Calculated properties

Q: What does r2SCAN meta-GGA give for PbSnSTe (space group P2/m, no. 10)?
A: The density is 6.859 g/cm³, the mean distance to the nearest neighbour is 3.028 Å, the lattice constant a is 7.542 Å, the lattice constant b is 4.363 Å, the lattice constant c is 7.578 Å and the β of the conventional cell is 109.4 °.

Q: What does r2SCAN meta-GGA give for Ti2WNbRu4 (space group P4/mmm, no. 123)?
A: The density is 10.84 g/cm³, the mean distance to the nearest neighbour is 2.680 Å, the lattice constant a is 4.402 Å, the lattice constant c is 6.141 Å and the mean distance from the W site to its 8 nearest neighbours is 2.677 Å.

Task: estimate the r2SCAN+D3(BJ) result for Se (space group P4_2/mnm, no. 136).
Answer: density 4.748 g/cm³, mean distance to the nearest neighbour 2.172 Å, lattice constant a 5.855 Å and mean distance from the Se site to its first shell of neighbours 2.172 Å
In experiments on Se (α, blue, hexagonal, P3121), the density is 4.79 g/cm³ (293 K).

Task: estimate the HSE06 hybrid DFT result for Lu5YO9 (space group P31m, no. 157).
Answer: density 9.504 g/cm³, mean distance to the nearest neighbour 2.224 Å, lattice constant a 6.214 Å, lattice constant c 5.788 Å and mean distance from the Lu site to its first shell of neighbours 2.293 Å

Task: estimate the r2SCAN meta-GGA result for Sr2CuAgF8 (space group Fmmm, no. 69).
Answer: density 4.660 g/cm³, mean distance to the nearest neighbour 2.066 Å, lattice constant a 7.998 Å, lattice constant b 8.184 Å, lattice constant c 10.86 Å and mean distance from Ag to its 4 nearest neighbours 2.071 Å

Task: estimate the HSE06 hybrid DFT result for PNbO4 (space group Cmcm, no. 63).
Answer: density 3.157 g/cm³, mean distance to the nearest neighbour 1.718 Å, lattice constant a 3.819 Å, lattice constant b 16.55 Å, lattice constant c 6.256 Å and mean distance from the P site to its 7 nearest neighbours 2.610 Å

Task: estimate the r2SCAN meta-GGA result for TiPd4 (space group I4/m, no. 87).
Answer: density 10.55 g/cm³, mean distance to the nearest neighbour 2.736 Å, lattice constant a 6.226 Å, lattice constant c 3.845 Å and mean distance from the Ti site to its 12 nearest neighbours 2.758 Å

Q: What does HSE06 hybrid DFT give for KCaI3 (space group Cmcm)?
A: The density is 3.688 g/cm³, the mean distance to the nearest neighbour is 3.224 Å, the lattice constant a is 4.598 Å, the lattice constant b is 15.40 Å, the lattice constant c is 11.70 Å and the mean distance from I to its 2 nearest neighbours is 3.153 Å.
In the lab, it shows a density of 3.81 g/cm³ and a = 4.561, b = 15.086, c = 11.639 Å (on the paper's own axes).